{"compound": "Rb5Sr2Bi3", "space_group": "I4/mmm", "system": "(100) surface, 11.7 Å film", "method": "DFT-PBEsol", "EA [eV]": 2.47}
{"compound": "Ba3ZrSn2O9", "space_group": "P4/mmm", "system": "neutral Sn vacancy, 30-atom cell, from the pure elements", "method": "PET-OMat-S (machine-learned potential)", "ΔEf [eV]": 10.15}
{"compound": "Co5NiCu2", "space_group": "P2/m", "method": "PET-OMat-S (machine-learned potential)", "formation enthalpy [eV atom⁻¹]": 0.07}
{"compound": "AgBiAsI", "space_group": "R3m", "method": "HSE06+D3(BJ)", "calculated direct gap Eg,dir [eV]": 1.069}
{"compound": "TiSn2S3Se3", "space_group": "R3", "method": "SevenNet-0+D3(BJ) (machine-learned potential)", "remark": "without LO-TO splitting", "highest optical phonon frequency at Γ [cm⁻¹]": 289}
{"compound": "TiRuNiAl", "space_group": "P4mm", "system": "(110) facet, 10.7 Å thick film", "method": "DFT-PBEsol", "DOS within ~0.2 eV of EF [states/eV per atom]": 0.436}
{"compound": "CoPd2Ni", "space_group": "Pmmm", "system": "(110) facet, 6.4 Å thick film", "method": "DFT (LDA)", "remark": "doubtful: the cells may differ in a second way, such as a distortion that only some of them made, so their differences needn't come from the stated change", "γ_surf [J/m^2]": 2.28}
{"compound": "Ru2CoNiAl4", "space_group": "Cmmm", "system": "iridium dopant on a ruthenium site (Ir_Ru), 12.5% Ir-doped", "method": "DFT-PBEsol", "DOS within ~0.4 eV of EF [states/eV per atom]": 0.458}
{"compound": "SnGe5N8", "space_group": "I-4", "method": "MACE-MPA-0 (machine-learned potential)", "polycrystalline longitudinal sound velocity [km s⁻¹]": 6.980, "transverse acoustic velocity vT in polycrystalline form [km s⁻¹]": 3.729, "θD^el [K]": 535.8}
{"compound": "HfSn3S8", "space_group": "C2/m", "system": "sheet, 2 layers", "method": "DFT-PBE", "calculated energy band gap [eV]": 0.83}
{"compound": "InGaSe2", "space_group": "R3m", "system": "two-dimensional structure, 3 monolayers", "method": "DFT-HSE06", "remark": "doubtful", "EA [eV]": 4.51}
{"compound": "tungsten mononitride (WN)", "space_group": "P63mc", "system": "(10-10) facet, 7.5 Å thick film", "method": "DFT-r2SCAN", "remark": "doubtful: the cells may differ in a second way, such as a distortion that only some of them made, so their differences needn't come from the stated change", "DOS within ~0.4 eV of EF [states/eV per atom]": 0.523}
{"compound": "B27-titanium monoboride", "system": "(001) facet, 4.5 Å thick film", "method": "PET-OMAD-S (machine-learned potential)", "γ_surf [J/m^2]": 3.03}
{"compound": "Cu3Au-type Pt3Mn", "system": "(111) facet, 11.3 Å thick film", "method": "WC", "remark": "doubtful: it includes the strain energy of another functional's geometry", "γ_surf [J/m^2]": 1.98}
{"compound": "FeCu", "space_group": "P4/mmm", "method": "MACE-MPA-0 (machine-learned potential)", "bulk elastic modulus [GPa]": 149}
{"compound": "HfVN2", "space_group": "P-6m2", "system": "(11-20) facet, 4.4 Å thick film", "method": "MACE-MPA-0 (machine-learned potential)", "γ_surf [J/m^2]": 1.94}
{"compound": "FeCo4Ni", "space_group": "P3m1", "system": "+1% biaxial strain in the (0001) plane", "method": "DFT (LDA)", "DOS within ~0.4 eV of EF [states/eV per atom]": 1.233, "spin polarization P close to the Fermi level [%]": -23.67, "largest local spin magnetic moment μ_spin [μB]": 2.085}
{"compound": "WMoS4", "space_group": "P-6m2", "system": "under -3% of biaxial strain in the (0001) plane", "method": "PBE+D3(BJ)", "calculated largest spacing between adjacent energy levels near the Fermi level [eV]": 0.898, "calculated E_LUMO − E_HOMO [eV]": 0.898, "measured": "unstrained WMoS4 (alloy, P63/mmc): band gap 1.4 eV (photoluminescence at ambient conditions)"}
{"compound": "Cu2Co2AsSb", "space_group": "P4mm", "system": "neutral As vacancy, 24-atom cell", "method": "DFT-PBE", "remark": "doubtful", "net spin magnetic moment per cell [μB]": 0.001}
{"compound": "layered hexagonal aluminum nitride", "space_group": "P63/mmc", "system": "(11-20) facet, 6.6 Å thick film", "method": "RPBE", "EA [eV]": 2.64, "measured": "AlN (phase not stated): electron affinity 1.9 eV (clean surface, approximate)"}
{"compound": "SnSi2Ge3", "space_group": "P1", "system": "neutral tin self-interstitial (Sn_i), 24 atoms per supercell, pure elements as reference", "method": "DFT-PBE", "remark": "doubtful", "ΔEf [eV]": 2.63}
{"compound": "Cd8Se3Te5", "space_group": "Pm", "system": "indium dopant on a cadmium site (In_Cd) (site 6 of 8), 6.25% In-doped", "method": "DFT-r2SCAN", "unit-cell parameter a [Å]": 7.886, "lattice parameter b [Å]": 4.555, "cell length c [Å]": 14.99, "mean distance between the dopant and its 4 nearest neighbours [Å]": 2.809, "relative variation of the volume per atom [%]": 0.987}
{"compound": "cesium germanium iodide (CsGeI3)", "space_group": "R3m", "system": "sulfur dopant on an iodine site (S_I), 16.7% S-doped", "method": "DFT (LDA)", "calculated largest spacing between adjacent energy levels near the Fermi level [eV]": 0.420, "calculated E_LUMO − E_HOMO [eV]": 0.000, "measured": "undoped CsGeI3 (R3m): band gap 1.6 eV"}
{"compound": "Ba2AgAuBi2", "space_group": "P-6m2", "system": "(11-20) facet, 5.0 Å thick film", "method": "DFT-PBE", "calculated energy band gap [eV]": 0.72}
{"compound": "VTaC2", "space_group": "P4/mmm", "system": "nitrogen dopant on a carbon site (N_C) (next to 4 Ta and 2 V), 1 out of 16", "method": "DFT-PBEsol", "unit-cell parameter a [Å]": 3.049, "cell length c [Å]": 4.305, "mean distance between the dopant and its 6 nearest neighbours [Å]": 2.207, "relative variation of the volume per atom [%]": -0.188}
{"compound": "Li2ClBr", "space_group": "P3m1", "system": "(11-20) facet, 8.0 Å thick film", "method": "DFT-HSE06", "calculated energy band gap [eV]": 6.53}
{"compound": "NbWCN", "space_group": "P3m1", "system": "molybdenum dopant on a tungsten site (Mo_W), 1 out of 9", "method": "PET-OMAD-S (machine-learned potential)", "energy of substitution [eV]": -0.23}
{"compound": "wurtzite SiGe", "space_group": "P63mc", "system": "(11-20) surface, 5.9 Å film, hydrogen-capped", "method": "DFT-r2SCAN", "ionization potential [eV]": 5.23}
{"compound": "CaF2", "space_group": "Fm-3m", "system": "In substituting for Ca, 1 in 8", "method": "DFT (LDA)", "remark": "doubtful", "net spin magnetic moment per cell [μB]": 0.926, "largest local spin magnetic moment μ_spin [μB]": 0.322}
{"compound": "aluminum phosphate (AlPO4)", "space_group": "I-4", "system": "silicon dopant on an aluminum site (Si_Al), 1 out of 5", "method": "DFT-PBEsol", "energy of substitution [eV]": 4.42}
{"compound": "Ge3Si3N8", "space_group": "Pm", "system": "neutral silicon vacancy (V_Si) (site 2 of 3), 28 atoms per supercell, pure elements as reference", "method": "DFT-r2SCAN", "remark": "doubtful: it includes the strain energy of another functional's geometry", "ΔEf [eV]": 11.56}
{"compound": "TaNbN2", "space_group": "Imm2", "system": "titanium dopant on a tantalum site (Ti_Ta), 1 out of 9", "method": "DFT-PBE", "unit-cell parameter a [Å]": 2.904, "lattice parameter b [Å]": 2.905, "cell length c [Å]": 10.31, "mean distance between the dopant and its 6 nearest neighbours [Å]": 2.225, "relative variation of the volume per atom [%]": -0.636}